First-principles data

At the r²SCAN level, CuAuSn [Pnma] shows an E_f of -0.07 eV atom⁻¹. According to rev-vdW-DF2, TlPm2I2 [R-3m, rhombohedral] has an E_f of -0.97 eV atom⁻¹. At the r²SCAN level, TiO2 [Cmmm, orthorhombic] shows an E_f of -3.22 eV atom⁻¹. Experiment gives TiO2 (rutile, P42/mnm) a formation enthalpy of -944 kJ/mol, or -3.261 eV/atom (298 K). According to r²SCAN, Rb5LiMoO6 [P-4m2, tetragonal] (without spin polarization) has an E_f of -1.70 eV atom⁻¹. According to rev-vdW-DF2, InOI [Pmmn, orthorhombic] has an E_f of -1.13 eV atom⁻¹. At the rev-vdW-DF2 level, BiMgI2 [R-3m, rhombohedral] (without spin polarization) shows an E_f of -0.78 eV atom⁻¹. At the r²SCAN level, CaCd2Ge2 [I4/mmm, tetragonal] shows an E_f of -0.28 eV atom⁻¹. According to r²SCAN, Pt7Sb [Fm-3m, cubic] has an E_f of -0.10 eV atom⁻¹. According to r2SCAN+D4, ZnWO2Cl4 [I-4m2, tetragonal] has an E_f of -1.64 eV atom⁻¹. At the r²SCAN level, LiIn2SbO6 [Pmn2_1, orthorhombic] shows an E_f of -1.86 eV atom⁻¹. At the r2SCAN+D4 level, BiI2Br [C2/m, monoclinic] shows an E_f of -0.59 eV atom⁻¹. At the vdW-DF3-opt2 level, Ta3Se2 [I4/mmm, tetragonal] shows an E_f of -0.51 eV atom⁻¹. At the r2SCAN+rVV10 level, KF·2H2O [Pmc2_1, orthorhombic] shows an E_f of -1.55 eV atom⁻¹. Experiment gives it a formation enthalpy of -1165 kJ/mol for KF(H2O)2 (orthorhombic). According to r2SCAN+rVV10, BaHAt [P-6m2, hexagonal] has an E_f of -1.28 eV atom⁻¹. According to r2SCAN+rVV10, breithauptite (NiSb) has an E_f of -0.27 eV atom⁻¹. In experiments on it, the formation enthalpy is -70.61 kJ/mol (powder, 298 K, high-temperature direct synthesis calorimetry). According to r2SCAN+rVV10, Li3Be2I7 [C2/m, monoclinic] has an E_f of -0.95 eV atom⁻¹.